According to DFT (PBEsol), Mo2CoNiSi2 (molybdenum cobalt nickel silicide) (R-3m) (+1.5% uniaxial strain along [11-20], other dimensions held) has a calculated bandgap energy of 0.00 eV.
At the HSE06@PBE level, Mg3ZnO4 (magnesium zinc oxide) (Cm) shows a calculated bandgap energy of 4.21 eV.
According to optB86b-vdW, Ni4SiGe (P-6m2) has a calculated bandgap energy of 0.00 eV.
According to HSE03, LiBeSb (P63mc) has a calculated bandgap energy of 1.17 eV.
According to revPBE, InScAl2Sb4 (indium scandium aluminum antimonide) (Pmm2) has a calculated bandgap energy of 0.75 eV.
At the HSE06@PBE level, brownmillerite-type Sr2In2O5 shows a calculated bandgap energy of 2.33 eV.
According to DFT (PBEsol), Fe2InP (P21) (-2.4% biaxial strain in the (100) plane, other dimensions held) has a calculated bandgap energy of 0.00 eV.
According to r2SCAN+rVV10, intermetallic Ni3Au3Sn2 (R-3m) (+3% biaxial strain in the (10-10) plane, other dimensions held) has a calculated bandgap energy of 0.00 eV.
According to PBE0@PBE, 3R-molybdenum(IV) sulfide (R3m) has a calculated bandgap energy of 1.89 eV.
According to LAK, K2BaSnO4 (potassium barium tin oxide) (C2/m) (+1.2% biaxial strain in the (100) plane) has a calculated bandgap energy of 2.15 eV.
At the PBE0 level, orthorhombic magnesium silicon nitride (Pna21) shows a calculated bandgap energy of 6.27 eV. In experiments on MgSiN2 (Pna21), the band gap is 5.6 eV (wurtzite-type superstructure, orthorhombic, powder, X-ray absorption and emission spectroscopy).
At the HSEsol level, BaAgAs (barium silver arsenide) (P63/mmc) (+3% biaxial strain in the (10-10) plane, other dimensions held) shows a calculated bandgap energy of 0.26 eV.
According to HSEsol, a nanosheet of Mo2SSe3 (-1% uniaxial strain in its plane, at right angles to a shortest lattice vector) has a calculated bandgap energy of 2.17 eV.
At the GFN1-xTB (tight binding) level, W4S7Se (Pm) (+1% uniaxial strain along [010]) shows a calculated bandgap energy of 1.62 eV.
At the MS2 level, Ge3C (P3m1) shows a calculated bandgap energy of 0.00 eV.
At the GLLB-SC level, Zn2SSe (P3m1) (at 0.5 GPa) shows a calculated bandgap energy of 2.78 eV.
At the r2SCAN meta-GGA level, In3GaAl2N6 (indium gallium aluminum nitride) (P3m1) (+0.5% biaxial strain in the (10-10) plane) shows a calculated bandgap energy of 0.53 eV.
According to LDA+U, TaNbV2O10 (Amm2) has a calculated bandgap energy of 1.59 eV.
According to GFN1-xTB (tight binding), W3MoS2Se6 (P3m1) has a calculated bandgap energy of 0.34 eV.
According to DFT (PBEsol), SnGeSi10 (Cm) has a calculated bandgap energy of 0.22 eV.
At the DFT (PBE) level, rutile stannic oxide (P42/mnm) (+3% biaxial strain in the (001) plane, other dimensions held) shows a calculated bandgap energy of 0.00 eV. Experiment gives unstrained SnO2 (P42/mnm) a band gap of 3.5 eV (approximate).
According to r2SCAN meta-GGA, AuInO2 (R-3m) (-3% uniaxial strain along [11-20], other dimensions held) has a calculated bandgap energy of 0.22 eV.
According to DFT-LDA, a nanosheet of NiBr2 (nickel dibromide) (on the lattice of NiCl2) (remark: doubtful: the gap is so narrow that the bands may be crossed or inverted) has a calculated bandgap energy of 0.11 eV.
At the WC level, α-tungstic oxide (P4/nmm) shows a calculated bandgap energy of 0.55 eV. Experimentally, WO3 (P21/c) has a band gap of 2.6 eV.